Relaxed structures from a DFT study of Be on Zr's site in Pb2ZrTiO6 (R3m)

They can include metastable forms and reference structures, such as a clean host or a free molecule. Learned potentials proposed many of the starting structures, and made any amorphous part.

A periodic cell (1 Be, 36 O, 12 Pb, 6 Ti and 5 Zr atoms, charge -2), relaxed in r2SCAN with forces of up to 0.19 eV/Å left:
60
Lattice="5.7339 -6.621 -4.7477 -2.867 8.2762 -4.7477 5.7339 6.621 4.7477" pbc="T T T"
O 4.376 2.509 -7.547
Ti 2.859 1.654 -6.217
O 5.676 -1.642 -5.335
O 4.309 0.845 -5.287
O 2.874 3.311 -5.289
O 4.317 5.747 -5.295
O 7.132 5.735 -5.306
O 1.426 5.75 -5.343
Pb 2.907 -1.655 -4.794
Pb 5.729 3.367 -4.725
Zr 5.791 -0.023 -3.882
Zr 2.838 5.013 -3.891
Zr 8.621 5.08 -3.945
O 7.233 -1.03 -2.875
O 4.232 -0.868 -2.896
O 5.77 1.752 -2.873
O 1.311 4.08 -2.909
O 7.129 4.111 -2.903
O 4.397 4.178 -2.873
O 2.768 6.774 -2.89
O 8.691 6.758 -2.851
O 4.156 9.107 -2.881
O 7.292 9.092 -2.851
Be -0.008 9.921 -2.948
O 1.34 9.125 -2.82
Pb 5.915 -3.373 -2.459
Pb 8.672 1.837 -2.5
Pb 0.008 6.895 -2.478
Pb 5.717 6.581 -2.443
Pb 2.881 1.612 -2.273
Ti 2.884 -1.754 -1.576
Ti -0.042 3.389 -1.554
Ti 8.587 -1.606 -1.484
Ti 5.799 3.321 -1.53
Ti 2.874 8.258 -1.49
O 2.854 -0.1 -0.634
O 8.6 -0.014 -0.584
O 1.339 2.507 -0.636
O 4.389 2.523 -0.611
O 7.206 2.521 -0.59
O 9.998 2.501 -0.609
O 5.772 5.003 -0.623
O 1.415 7.472 -0.558
O 4.31 7.461 -0.605
O 7.164 7.459 -0.571
O 2.838 9.914 -0.566
O 4.323 12.344 -0.607
Pb 5.748 9.907 -0.066
Pb 5.331 0.209 -0.025
Pb 0.427 0.29 -0.038
Pb 2.861 4.473 0
Zr 8.616 1.598 0.847
Zr 5.691 6.552 0.882
O 8.618 3.398 1.794
O 7.242 5.734 1.843
O 5.654 8.326 1.842
O 4.31 10.624 1.814
O 2.849 3.193 1.927
O 4.22 5.582 1.862
Pb 5.554 3.191 2.262

A periodic cell (1 Be, 36 O, 12 Pb, 6 Ti and 5 Zr atoms), relaxed in r2SCAN with forces of up to 0.26 eV/Å left:
60
Lattice="5.7339 -6.621 -4.7477 -2.867 8.2762 -4.7477 5.7339 6.621 4.7477" pbc="T T T"
O 3.15 0.312 -7.842
O 1.811 2.546 -7.835
O 4.554 2.544 -7.373
Ti 2.884 1.669 -6.149
O 5.639 -1.685 -5.27
O 4.253 0.776 -5.264
O 2.807 3.291 -5.265
O 1.399 5.784 -5.309
O 4.32 5.751 -5.267
O 7.159 5.778 -5.306
Pb 2.891 -1.638 -4.823
Pb 5.735 3.387 -4.69
Pb -2.217 8.719 -4.422
Zr 8.601 5.059 -3.963
Zr 5.763 -0.016 -3.854
Zr 2.79 4.982 -3.867
O 7.201 -1.04 -2.864
O 5.788 1.773 -2.876
O 4.389 4.176 -2.875
O 7.134 4.186 -2.851
O 2.817 6.751 -2.867
O 4.239 9.081 -2.872
O 4.194 -0.798 -2.796
O 1.342 4.032 -2.802
O 1.475 9.164 -2.79
Be 0.139 9.974 -2.846
Pb 8.662 1.686 -2.529
Pb 5.534 6.505 -2.485
Pb 0.063 6.823 -2.456
Pb 5.811 -3.211 -2.42
Pb 2.859 1.592 -2.258
Ti 2.815 -1.814 -1.594
Ti -0.126 3.401 -1.576
Ti 8.588 -1.644 -1.48
Ti 5.767 3.295 -1.506
Ti 2.848 8.275 -1.453
O 9.91 2.53 -0.679
O 7.168 7.433 -0.66
O 4.329 12.219 -0.67
O 2.536 -0.139 -0.563
O 8.578 -0.001 -0.615
O 4.341 2.476 -0.634
O 5.666 4.974 -0.604
O 4.298 7.454 -0.595
O 1.197 2.345 -0.549
O 7.145 2.485 -0.522
O 1.401 7.465 -0.541
O 2.859 9.897 -0.492
Pb 5.675 9.884 -0.071
Pb 5.507 0.215 0.042
Pb 2.892 4.503 0.038
Zr 8.622 1.606 0.785
Zr 5.685 6.554 0.856
O 8.728 3.39 1.795
O 4.182 5.646 1.837
O 7.218 5.663 1.806
O 5.607 8.331 1.822
O 4.365 10.728 1.822
O 2.969 3.241 1.96
Pb 5.567 3.251 2.221

A periodic cell (1 Be, 36 O, 12 Pb, 6 Ti and 5 Zr atoms, charge -1, atomic moments summing to 0.9 μB), relaxed in r2SCAN with forces of up to 0.18 eV/Å left:
60
Lattice="5.7339 -6.621 -4.7477 -2.867 8.2762 -4.7477 5.7339 6.621 4.7477" pbc="T T T"
O 3.062 0.198 -7.666
O 1.66 2.498 -7.657
O 4.462 2.517 -7.501
Ti 2.842 1.657 -6.182
O 5.635 -1.66 -5.301
O 4.305 0.836 -5.279
O 2.868 3.31 -5.278
O 4.33 5.741 -5.271
O 1.441 5.773 -5.347
O 7.152 5.76 -5.302
Pb 2.924 -1.652 -4.787
Pb 5.685 3.372 -4.707
Zr 5.79 -0.015 -3.87
Zr 2.789 5.001 -3.877
Zr 8.594 5.074 -3.934
O 7.222 -1.049 -2.873
O 4.22 -0.836 -2.865
O 5.761 1.761 -2.861
O 1.299 4.064 -2.872
O 4.373 4.183 -2.862
O 7.099 4.159 -2.88
O 2.831 6.765 -2.876
O 4.187 9.105 -2.88
Be 0.057 9.944 -2.908
O 1.401 9.134 -2.792
Pb 8.711 1.741 -2.485
Pb 5.558 6.52 -2.465
Pb -0.038 6.903 -2.473
Pb 5.808 -3.306 -2.428
Pb 2.905 1.618 -2.267
Ti 2.842 -1.765 -1.571
Ti -0.072 3.406 -1.56
Ti 8.58 -1.63 -1.476
Ti 5.815 3.304 -1.509
Ti 2.852 8.267 -1.462
O 2.78 -0.105 -0.6
O 8.588 -0.008 -0.596
O 1.317 2.483 -0.603
O 4.385 2.501 -0.604
O 7.207 2.52 -0.56
O 9.995 2.486 -0.617
O 5.719 4.989 -0.607
O 7.176 7.45 -0.575
O 4.311 7.472 -0.586
O 4.342 12.308 -0.6
O 1.423 7.468 -0.54
O 2.867 9.919 -0.542
Pb 5.674 9.884 -0.057
Pb 5.387 0.216 0.022
Pb 2.881 4.459 0.031
Pb 0.511 0.373 0.093
Zr 8.626 1.593 0.839
Zr 5.7 6.544 0.876
O 8.692 3.394 1.799
O 7.239 5.696 1.848
O 5.628 8.318 1.846
O 4.307 10.639 1.827
O 4.202 5.618 1.854
O 2.943 3.212 1.957
Pb 5.544 3.215 2.258

A periodic cell (1 Be, 36 O, 12 Pb, 6 Ti and 5 Zr atoms, charge -2), relaxed in r2SCAN with forces of up to 0.21 eV/Å left:
60
Lattice="5.7339 -6.621 -4.7477 -2.867 8.2762 -4.7477 5.7339 6.621 4.7477" pbc="T T T"
O 4.311 2.471 -7.541
Ti 2.852 1.693 -6.218
O 1.391 5.76 -5.351
O 5.656 -1.651 -5.324
O 4.239 0.836 -5.273
O 2.795 3.326 -5.285
O 7.058 5.712 -5.301
O 4.252 5.772 -5.297
Pb 2.896 -1.638 -4.798
Pb 5.712 3.396 -4.735
Zr 8.607 5.07 -3.968
Zr 5.77 0.008 -3.892
Zr 2.826 5.032 -3.874
Be -0.102 9.924 -2.958
O 7.203 -1.014 -2.878
O 4.244 -0.898 -2.894
O 5.716 1.756 -2.86
O 1.276 4.077 -2.91
O 7.079 4.11 -2.923
O 4.35 4.165 -2.87
O 2.646 6.791 -2.891
O 4.104 9.094 -2.87
O 7.23 9.097 -2.862
O 8.519 6.727 -2.824
O 1.266 9.151 -2.838
Pb 8.693 1.836 -2.507
Pb 5.886 6.626 -2.476
Pb 0.026 6.918 -2.498
Pb 5.694 -3.246 -2.443
Pb 2.866 1.643 -2.272
Ti 2.797 -1.73 -1.57
Ti -0.07 3.398 -1.56
Ti 8.526 -1.602 -1.486
Ti 5.782 3.34 -1.535
Ti 2.88 8.247 -1.485
O 2.849 -0.077 -0.641
O 8.577 -0.018 -0.575
O 1.31 2.507 -0.641
O 7.184 2.531 -0.593
O 9.982 2.484 -0.597
O 4.365 2.558 -0.595
O 5.793 5.022 -0.636
O 1.358 7.488 -0.572
O 4.256 7.457 -0.571
O 7.105 7.515 -0.565
O 2.777 9.914 -0.572
O 4.287 12.4 -0.569
Pb 5.78 9.879 -0.071
Pb 5.266 0.206 -0.044
Pb 0.346 0.337 -0.047
Pb 2.804 4.481 -0.006
Zr 8.544 1.612 0.844
Zr 5.662 6.538 0.875
O 8.624 3.4 1.81
O 7.247 5.756 1.838
O 5.606 8.316 1.84
O 4.257 10.624 1.833
O 2.834 3.194 1.921
O 4.192 5.578 1.863
Pb 5.365 3.142 2.207

A periodic cell (1 Be, 78 O, 26 Pb, 13 Ti and 12 Zr atoms, charge -2), relaxed in r2SCAN:
130
Lattice="11.4679 -3.3105 4.7477 8.6009 1.6552 -9.4954 2.867 8.2762 9.4954" pbc="T T T"
O 9.972 2.416 -7.613
Ti 8.596 1.646 -6.225
O 7.158 0.807 -5.317
O 10.031 0.797 -5.313
O 12.904 0.825 -5.309
O 15.774 0.834 -5.265
O 8.626 3.3 -5.323
Pb 11.459 3.294 -4.786
Zr 11.474 -0.027 -3.858
Zr 17.218 -0.022 -3.866
Zr 8.585 4.958 -3.848
O 15.717 -0.953 -2.862
O 13.007 -0.915 -2.873
O 18.72 -0.933 -2.858
O 5.652 1.746 -2.871
O 11.504 1.733 -2.885
O 7.025 4.108 -2.893
O 10.117 4.071 -2.878
O 12.808 4.083 -2.92
O 17.175 1.723 -2.829
Pb 14.363 1.677 -2.43
Pb 11.446 6.733 -2.446
Pb 8.612 1.661 -2.241
Ti 14.297 -1.639 -1.487
Ti 5.669 3.358 -1.542
Ti 11.521 3.363 -1.544
Ti 17.204 3.316 -1.439
O 8.601 -0.102 -0.612
O 2.833 0.016 -0.573
O 14.37 -0.004 -0.574
O 4.238 2.515 -0.58
O 7.073 2.541 -0.615
O 10.121 2.52 -0.605
O 12.949 2.508 -0.606
O 18.651 2.481 -0.553
O 11.508 4.992 -0.592
O 10.058 7.495 -0.56
O 12.887 7.489 -0.561
O 15.786 2.45 -0.533
O 17.186 4.956 -0.529
Pb 17.114 0.049 -0.044
Pb 6.183 0.257 0.009
Pb 11.02 0.269 -0.002
Pb 8.599 4.455 0.004
Pb 14.367 5.016 -0.011
Pb 11.513 9.875 -0.014
Zr 2.935 1.601 0.9
Zr 14.238 1.662 0.887
Zr 11.393 6.565 0.877
O 15.773 0.753 1.837
Be 8.602 1.653 1.847
O 5.864 -1.493 1.898
O 11.362 -1.506 1.903
O 4.495 0.861 1.911
O 12.706 0.853 1.903
O 2.814 3.395 1.858
O 14.362 3.431 1.87
O 20.087 3.393 1.889
O 7.246 5.613 1.887
O 9.96 5.623 1.902
O 18.708 5.712 1.858
O 13.024 5.817 1.856
O 15.722 5.783 1.883
O 11.5 8.335 1.885
O 7.256 0.877 1.973
O 9.951 0.878 1.965
O 8.613 3.213 1.965
Pb 14.397 -1.702 2.32
Pb 8.59 -1.421 2.307
Pb 5.925 3.161 2.302
Pb 11.225 3.168 2.291
Pb 17.187 3.428 2.299
Pb 14.203 8.138 2.304
Pb 8.548 8.365 2.317
Ti 5.707 -0.029 3.293
Ti 11.49 -0.032 3.283
Ti 14.301 4.916 3.259
Ti 8.592 4.979 3.281
Ti 20.07 4.982 3.263
O 17.119 1.685 4.147
O 10.013 -0.812 4.221
O 12.88 -0.828 4.199
O 5.762 1.641 4.227
O 11.44 1.645 4.218
O 4.307 4.113 4.175
O 7.181 4.105 4.217
O 10.019 4.122 4.211
O 12.902 4.146 4.202
O 15.769 4.173 4.188
O 18.601 4.181 4.176
O 8.585 6.603 4.184
O 14.311 6.622 4.167
O 20.055 6.608 4.191
Pb 14.351 1.612 4.735
Pb 17.223 6.532 4.721
Pb 11.472 6.601 4.704
Pb 5.671 6.675 4.721
Pb 8.582 1.621 4.836
Zr 17.261 3.242 5.624
Zr 5.736 3.334 5.622
Zr 11.465 3.276 5.622
Zr 8.601 8.279 5.632
O 15.66 2.449 6.605
O 17.219 5.009 6.623
O 5.705 5.081 6.634
O 11.459 5.05 6.582
O 4.354 7.425 6.623
O 7.05 7.419 6.619
O 10.087 7.351 6.616
O 12.817 7.367 6.612
O 7.222 2.424 6.679
O 9.934 2.435 6.662
O 12.975 2.437 6.654
Pb 11.557 -0.009 7.078
Pb 14.386 4.864 7.052
Pb 8.602 4.966 7.076
Ti 14.373 1.63 8.008
Ti 11.48 6.548 7.953
Ti 5.743 6.62 8.012
O 12.912 0.803 8.93
O 14.376 3.284 8.941
O 10.034 5.73 8.895
O 12.898 5.717 8.9
O 15.794 5.729 8.932
O 7.148 5.758 8.928
O 18.633 5.773 8.917
Pb 11.473 3.31 9.487
Zr 14.306 5.047 10.381
Zr 8.625 5.05 10.39
O 12.836 4.054 11.361

A periodic cell (78 O, 26 Pb, 13 Ti and 13 Zr atoms), relaxed in r2SCAN:
130
Lattice="11.4679 -3.3105 4.7477 8.6009 1.6552 -9.4954 2.867 8.2762 9.4954" pbc="T T T"
O 9.931 2.462 -7.62
Ti 8.592 1.654 -6.243
O 7.165 0.817 -5.318
O 10.035 0.828 -5.317
O 12.9 0.832 -5.301
O 15.771 0.83 -5.314
O 8.597 3.31 -5.321
Pb 11.464 3.295 -4.777
Zr 11.469 -0.01 -3.864
Zr 17.203 0.003 -3.867
Zr 8.598 4.966 -3.863
O 12.988 -0.889 -2.864
O 15.695 -0.907 -2.873
O 18.706 -0.914 -2.874
O 11.453 1.745 -2.871
O 5.704 1.757 -2.867
O 17.197 1.75 -2.867
O 7.074 4.081 -2.874
O 10.111 4.071 -2.871
O 12.814 4.072 -2.877
Pb 8.632 1.659 -2.441
Pb 14.342 1.699 -2.433
Pb 11.464 6.668 -2.438
Ti 14.32 -1.643 -1.496
Ti 5.74 3.32 -1.503
Ti 11.467 3.325 -1.504
Ti 17.21 3.313 -1.498
O 2.86 0.01 -0.572
O 8.604 -0.001 -0.573
O 14.342 -0.004 -0.563
O 4.288 2.498 -0.572
O 7.165 2.486 -0.574
O 10.035 2.479 -0.576
O 12.903 2.482 -0.579
O 15.77 2.475 -0.567
O 18.636 2.486 -0.564
O 11.466 4.969 -0.57
O 17.196 4.969 -0.574
O 10.038 7.46 -0.564
O 12.894 7.456 -0.578
Pb 5.744 0.002 -0.022
Pb 11.461 0.026 -0.028
Pb 17.182 0.022 -0.03
Pb 8.601 4.96 -0.023
Pb 14.342 4.986 -0.031
Zr 2.872 1.645 0.88
Zr 8.596 1.657 0.871
Zr 14.327 1.669 0.88
Zr 11.456 6.617 0.879
Zr 17.204 6.629 0.879
O 11.456 -1.548 1.878
O 4.397 0.792 1.88
O 7.086 0.783 1.876
O 10.12 0.789 1.872
O 12.807 0.788 1.873
O 15.846 0.783 1.874
O 2.848 3.413 1.87
O 8.607 3.41 1.868
O 14.333 3.422 1.879
O 20.074 3.403 1.886
O 7.253 5.736 1.877
O 9.953 5.737 1.883
O 15.698 5.736 1.876
O 18.719 5.729 1.87
O 13.011 5.781 1.867
O 11.519 8.376 1.873
Pb 8.59 -1.623 2.322
Pb 14.376 -1.647 2.314
Pb 5.753 3.277 2.323
Pb 11.42 3.287 2.318
Pb 17.2 3.348 2.313
Pb 14.27 8.225 2.311
Pb 8.56 8.327 2.311
Ti 11.474 -0.007 3.249
Ti 20.067 4.974 3.25
Ti 5.713 -0.014 3.259
Ti 8.594 4.981 3.256
Ti 14.324 4.951 3.25
O 10.029 -0.826 4.178
O 12.902 -0.815 4.179
O 5.734 1.655 4.178
O 11.462 1.662 4.173
O 17.196 1.661 4.175
O 4.298 4.129 4.173
O 7.167 4.121 4.176
O 10.03 4.135 4.174
O 15.769 4.149 4.179
O 18.628 4.146 4.18
O 12.889 4.15 4.177
O 8.592 6.614 4.191
O 14.33 6.628 4.171
O 20.061 6.628 4.165
Pb 14.34 1.627 4.717
Pb 8.585 1.657 4.716
Pb 5.727 6.646 4.715
Pb 11.459 6.615 4.719
Pb 17.205 6.603 4.719
Zr 5.73 3.321 5.627
Zr 11.464 3.303 5.625
Zr 17.2 3.298 5.628
Zr 8.603 8.283 5.63
O 7.231 2.411 6.626
O 9.929 2.444 6.622
O 12.976 2.437 6.633
O 15.667 2.441 6.622
O 5.731 5.067 6.63
O 11.454 5.065 6.619
O 17.198 5.055 6.624
O 4.371 7.386 6.621
O 7.064 7.415 6.622
O 10.11 7.394 6.629
O 12.802 7.402 6.622
Pb 11.507 -0.012 7.065
Pb 14.345 4.93 7.061
Pb 8.627 4.972 7.061
Ti 14.338 1.652 7.999
Ti 5.736 6.622 7.992
Ti 11.476 6.62 7.993
O 12.897 0.82 8.925
O 14.336 3.308 8.926
O 7.163 5.796 8.93
O 10.031 5.79 8.92
O 12.9 5.783 8.921
O 15.772 5.777 8.929
O 18.636 5.781 8.916
Pb 11.469 3.311 9.466
Zr 14.329 4.98 10.376
O 12.82 4.073 11.37
O 8.619 6.726 11.375
Pb 14.342 4.959 14.212

A periodic cell (1 Be, 78 O, 26 Pb, 13 Ti and 12 Zr atoms), relaxed in r2SCAN:
130
Lattice="11.4679 -3.3105 4.7477 8.6009 1.6552 -9.4954 2.867 8.2762 9.4954" pbc="T T T"
O 10.036 2.401 -7.604
Ti 8.606 1.643 -6.239
O 12.905 0.795 -5.448
O 7.161 0.811 -5.328
O 10.03 0.8 -5.32
O 15.726 0.77 -5.265
O 8.62 3.301 -5.326
Pb 11.444 3.326 -4.801
Zr 11.45 -0.018 -3.875
Zr 17.227 -0.025 -3.858
Zr 8.577 4.944 -3.836
O 12.998 -0.911 -2.902
O 15.715 -0.927 -2.862
O 18.758 -0.896 -2.872
O 5.637 1.731 -2.899
O 11.558 1.763 -2.942
O 10.144 4.086 -2.911
O 12.812 4.124 -2.882
O 17.2 1.736 -2.844
O 7.102 4.005 -2.829
Pb 11.458 6.665 -2.456
Pb 14.34 1.638 -2.442
Pb 8.588 1.61 -2.282
Ti 11.499 3.33 -1.555
Ti 5.599 3.365 -1.586
Ti 14.319 -1.641 -1.495
Ti 17.193 3.302 -1.444
O 10.079 2.47 -0.676
O 4.152 2.572 -0.673
O 8.302 -0.14 -0.569
O 2.818 0.014 -0.608
O 14.363 -0.006 -0.579
O 12.905 2.465 -0.589
O 15.75 2.457 -0.582
O 11.444 4.965 -0.584
O 10.071 7.505 -0.58
O 12.901 7.453 -0.574
O 6.922 2.348 -0.539
O 18.628 2.461 -0.535
O 17.139 4.929 -0.496
Pb 17.179 -0.04 -0.07
Pb 11.16 0.26 0.04
Pb 8.659 4.476 0.035
Pb 14.366 5.023 -0.036
Pb 6.429 0.433 0.332
Zr 2.907 1.635 0.825
Zr 14.282 1.677 0.859
Zr 11.409 6.575 0.85
O 6.023 -1.345 1.624
O 4.705 0.913 1.636
O 15.846 0.785 1.798
O 14.409 3.448 1.842
O 11.386 -1.519 1.899
O 12.78 0.808 1.889
Be 8.747 1.706 1.944
O 2.898 3.37 1.868
O 20.065 3.397 1.889
O 7.229 5.576 1.867
O 9.936 5.665 1.863
O 13.007 5.793 1.858
O 18.691 5.75 1.868
O 15.716 5.869 1.895
O 11.507 8.342 1.875
O 10.078 0.907 1.97
O 8.758 3.254 1.983
O 7.416 0.925 2.147
Pb 14.315 -1.693 2.263
Pb 8.69 -1.576 2.315
Pb 11.336 3.236 2.293
Pb 5.77 3.397 2.313
Pb 17.21 3.442 2.287
Pb 14.181 8.137 2.27
Pb 8.567 8.304 2.31
Ti 5.765 0.001 3.332
Ti 11.473 0.002 3.285
Ti 14.314 4.931 3.252
Ti 8.612 4.951 3.266
Ti 20.083 4.975 3.252
O 17.148 1.653 4.143
O 8.575 6.611 4.136
O 10.007 -0.797 4.205
O 12.863 -0.842 4.219
O 5.673 1.613 4.232
O 11.466 1.657 4.221
O 4.331 4.15 4.16
O 7.202 4.081 4.2
O 12.939 4.096 4.175
O 10.07 4.179 4.231
O 15.791 4.173 4.171
O 18.623 4.181 4.176
O 14.268 6.611 4.189
O 20.086 6.626 4.176
Pb 14.365 1.643 4.708
Pb 11.453 6.622 4.667
Pb 17.23 6.554 4.712
Pb 5.661 6.66 4.699
Pb 8.61 1.659 4.853
Zr 5.726 3.327 5.627
Zr 11.493 3.277 5.62
Zr 17.268 3.267 5.597
Zr 8.581 8.258 5.621
O 13 2.398 6.638
O 15.696 2.434 6.598
O 17.231 5.02 6.615
O 5.714 5.075 6.612
O 11.606 5.07 6.556
O 10.055 7.264 6.565
O 4.346 7.413 6.608
O 7.042 7.4 6.597
O 7.245 2.44 6.654
O 9.962 2.466 6.681
O 12.77 7.516 6.679
Pb 14.417 4.921 7.038
Pb 8.524 4.966 7.013
Pb 11.517 -0.023 7.081
Ti 11.449 6.472 7.912
Ti 14.33 1.651 7.991
Ti 5.738 6.634 7.991
O 10.068 5.579 8.811
O 12.914 0.805 8.926
O 14.341 3.304 8.917
O 15.792 5.741 8.917
O 7.16 5.762 8.887
O 12.895 5.798 8.907
O 18.638 5.781 8.903
Pb 11.46 3.293 9.475
Pb 2.909 8.224 9.457
Zr 8.627 5.025 10.317
Zr 14.31 5.026 10.358
O 12.803 4.093 11.342

A periodic cell (1 Be, 78 O, 26 Pb, 13 Ti and 12 Zr atoms, charge -1, atomic moments summing to 0.9 μB), relaxed in r2SCAN:
130
Lattice="11.4679 -3.3105 4.7477 8.6009 1.6552 -9.4954 2.867 8.2762 9.4954" pbc="T T T"
O 10 2.403 -7.607
Ti 8.603 1.641 -6.224
O 12.906 0.804 -5.358
O 7.167 0.804 -5.314
O 10.036 0.793 -5.314
O 15.764 0.814 -5.265
O 8.63 3.297 -5.32
Pb 11.455 3.312 -4.783
Zr 11.473 -0.02 -3.86
Zr 17.226 -0.027 -3.859
Zr 8.579 4.948 -3.84
O 12.999 -0.93 -2.88
O 15.711 -0.93 -2.858
O 18.736 -0.925 -2.855
O 5.664 1.736 -2.875
O 11.522 1.744 -2.899
O 7.056 4.066 -2.864
O 10.133 4.083 -2.887
O 12.809 4.098 -2.904
O 17.184 1.724 -2.831
Pb 14.385 1.656 -2.428
Pb 11.421 6.678 -2.44
Pb 8.609 1.635 -2.261
Ti 5.633 3.359 -1.556
Ti 14.312 -1.646 -1.487
Ti 11.518 3.34 -1.543
Ti 17.205 3.311 -1.433
O 8.516 -0.11 -0.583
O 2.828 0.011 -0.583
O 14.373 -0.009 -0.575
O 4.222 2.519 -0.606
O 7.037 2.474 -0.579
O 10.107 2.501 -0.627
O 12.941 2.496 -0.597
O 11.486 4.982 -0.592
O 10.067 7.498 -0.561
O 12.898 7.472 -0.553
O 15.78 2.445 -0.546
O 18.652 2.475 -0.543
O 17.174 4.942 -0.515
Pb 17.143 0 -0.048
Pb 11.045 0.255 0.031
Pb 8.606 4.429 0.033
Pb 14.371 5.009 -0.011
Pb 11.514 9.863 -0.017
Pb 6.303 0.344 0.14
Zr 2.932 1.605 0.879
Zr 14.252 1.656 0.88
Zr 11.399 6.559 0.872
O 5.927 -1.446 1.809
O 15.8 0.746 1.829
O 4.572 0.867 1.819
O 11.381 -1.512 1.9
O 12.722 0.84 1.894
Be 8.653 1.669 1.9
O 2.859 3.378 1.866
O 14.391 3.428 1.866
O 20.103 3.391 1.893
O 7.236 5.581 1.882
O 9.947 5.631 1.888
O 18.699 5.71 1.865
O 13.015 5.792 1.862
O 15.719 5.811 1.893
O 11.5 8.329 1.889
O 7.314 0.884 2.034
O 9.991 0.873 1.982
O 8.682 3.221 1.988
Pb 14.361 -1.721 2.308
Pb 8.626 -1.475 2.32
Pb 11.273 3.187 2.303
Pb 5.832 3.273 2.333
Pb 17.184 3.442 2.298
Pb 14.196 8.136 2.295
Pb 8.564 8.331 2.324
Ti 5.73 -0.016 3.309
Ti 11.488 -0.026 3.292
Ti 14.304 4.92 3.263
Ti 8.606 4.961 3.283
Ti 20.074 4.977 3.266
O 17.128 1.669 4.145
O 10.024 -0.821 4.224
O 12.887 -0.833 4.203
O 5.726 1.629 4.229
O 11.452 1.645 4.224
O 4.328 4.121 4.162
O 7.193 4.092 4.219
O 10.048 4.145 4.229
O 12.923 4.114 4.197
O 15.785 4.175 4.185
O 18.613 4.172 4.178
O 8.583 6.606 4.165
O 14.29 6.614 4.18
O 20.06 6.61 4.195
Pb 14.356 1.618 4.734
Pb 17.234 6.538 4.724
Pb 11.477 6.612 4.701
Pb 5.668 6.666 4.719
Pb 8.595 1.636 4.85
Zr 17.265 3.246 5.618
Zr 5.736 3.331 5.633
Zr 11.479 3.275 5.631
Zr 8.599 8.266 5.638
O 15.677 2.441 6.605
O 17.242 5.009 6.623
O 5.713 5.075 6.634
O 11.535 5.055 6.584
O 10.08 7.312 6.609
O 4.362 7.426 6.626
O 7.054 7.404 6.614
O 12.804 7.424 6.64
O 7.234 2.426 6.674
O 9.947 2.439 6.671
O 12.988 2.408 6.655
Pb 11.542 -0.019 7.085
Pb 14.405 4.902 7.055
Pb 8.563 4.978 7.062
Ti 11.475 6.512 7.947
Ti 14.351 1.645 8.008
Ti 5.733 6.617 8.013
O 12.924 0.793 8.935
O 14.365 3.287 8.943
O 10.056 5.672 8.876
O 15.803 5.724 8.929
O 7.158 5.754 8.914
O 12.913 5.753 8.905
O 18.644 5.781 8.918
Pb 11.461 3.302 9.49
Zr 8.624 5.041 10.369
Zr 14.31 5.03 10.382
O 12.82 4.075 11.361

A periodic cell (1 Be, 78 O, 26 Pb, 13 Ti and 12 Zr atoms, charge -2), relaxed in r2SCAN:
130
Lattice="11.4679 -3.3105 4.7477 8.6009 1.6552 -9.4954 2.867 8.2762 9.4954" pbc="T T T"
O 9.976 2.407 -7.618
Ti 8.6 1.644 -6.235
O 7.147 0.819 -5.331
O 10.023 0.787 -5.32
O 12.9 0.835 -5.32
O 15.763 0.829 -5.265
O 8.638 3.298 -5.331
Pb 11.461 3.299 -4.792
Zr 11.474 -0.023 -3.868
Zr 17.218 -0.018 -3.878
Zr 8.588 4.958 -3.856
O 15.733 -0.968 -2.868
O 13.015 -0.904 -2.887
O 18.725 -0.925 -2.871
O 5.631 1.747 -2.877
O 11.499 1.734 -2.892
O 7.039 4.092 -2.898
O 10.124 4.081 -2.882
O 12.814 4.078 -2.924
O 17.171 1.723 -2.834
Pb 11.438 6.739 -2.454
Pb 14.352 1.678 -2.436
Pb 8.61 1.669 -2.244
Ti 5.669 3.362 -1.551
Ti 14.304 -1.641 -1.494
Ti 17.206 3.313 -1.451
Ti 11.516 3.368 -1.55
O 8.612 -0.1 -0.621
O 2.842 0.018 -0.58
O 14.379 -0.001 -0.581
O 4.229 2.531 -0.591
O 7.071 2.539 -0.623
O 10.121 2.523 -0.613
O 12.947 2.507 -0.61
O 18.649 2.47 -0.56
O 11.513 4.993 -0.593
O 10.065 7.496 -0.57
O 12.892 7.496 -0.56
O 15.782 2.462 -0.539
O 17.2 4.956 -0.537
Pb 17.115 0.06 -0.058
Pb 6.186 0.262 0.008
Pb 11.028 0.268 -0.017
Pb 8.578 4.465 0.003
Pb 14.371 5.016 -0.017
Zr 2.93 1.596 0.886
Zr 14.236 1.662 0.881
Zr 11.393 6.561 0.871
O 15.789 0.776 1.828
Be 8.6 1.652 1.834
O 2.808 3.391 1.849
O 5.858 -1.495 1.895
O 11.351 -1.507 1.897
O 12.718 0.84 1.898
O 4.504 0.875 1.899
O 9.962 0.892 1.947
O 14.363 3.436 1.87
O 20.089 3.393 1.882
O 7.241 5.605 1.879
O 9.952 5.629 1.893
O 18.715 5.716 1.856
O 13.026 5.823 1.858
O 15.724 5.779 1.87
O 11.489 8.337 1.874
O 7.27 0.859 1.968
O 8.63 3.211 1.955
Pb 14.413 -1.711 2.303
Pb 8.592 -1.413 2.298
Pb 5.879 3.182 2.31
Pb 11.184 3.157 2.265
Pb 17.173 3.426 2.29
Pb 14.208 8.136 2.287
Pb 8.563 8.379 2.302
Ti 5.708 -0.027 3.286
Ti 11.492 -0.035 3.272
Ti 14.297 4.916 3.257
Ti 8.586 4.981 3.272
Ti 20.068 4.984 3.256
O 17.133 1.685 4.14
O 10.003 -0.796 4.209
O 12.866 -0.833 4.204
O 5.766 1.644 4.221
O 11.446 1.648 4.205
O 4.311 4.103 4.155
O 7.183 4.106 4.214
O 10.021 4.126 4.201
O 12.914 4.163 4.222
O 15.781 4.175 4.178
O 18.608 4.184 4.178
O 8.583 6.601 4.18
O 14.33 6.627 4.158
O 20.066 6.61 4.185
Pb 14.351 1.599 4.726
Pb 17.219 6.539 4.713
Pb 11.47 6.58 4.694
Pb 5.678 6.68 4.715
Pb 8.569 1.62 4.824
Zr 17.256 3.248 5.617
Zr 5.736 3.34 5.621
Zr 11.466 3.269 5.609
Zr 8.605 8.278 5.623
O 15.663 2.438 6.595
O 11.431 5.045 6.577
O 17.205 5.008 6.62
O 5.696 5.086 6.632
O 12.831 7.344 6.603
O 4.355 7.431 6.618
O 7.049 7.424 6.611
O 10.097 7.364 6.607
O 7.22 2.427 6.673
O 9.929 2.436 6.651
O 12.974 2.436 6.654
Pb 14.385 4.879 7.041
Pb 11.558 -0.022 7.067
Pb 8.63 4.952 7.066
Ti 11.486 6.552 7.945
Ti 14.366 1.638 7.999
Ti 5.752 6.613 8.007
O 12.915 0.802 8.924
O 14.383 3.281 8.938
O 10.038 5.736 8.892
O 12.896 5.709 8.891
O 15.788 5.739 8.925
O 7.151 5.758 8.925
O 18.624 5.766 8.913
Pb 11.473 3.305 9.478
Pb 2.911 8.216 9.464
Zr 8.629 5.05 10.38
Zr 14.31 5.047 10.374
O 12.842 4.045 11.35
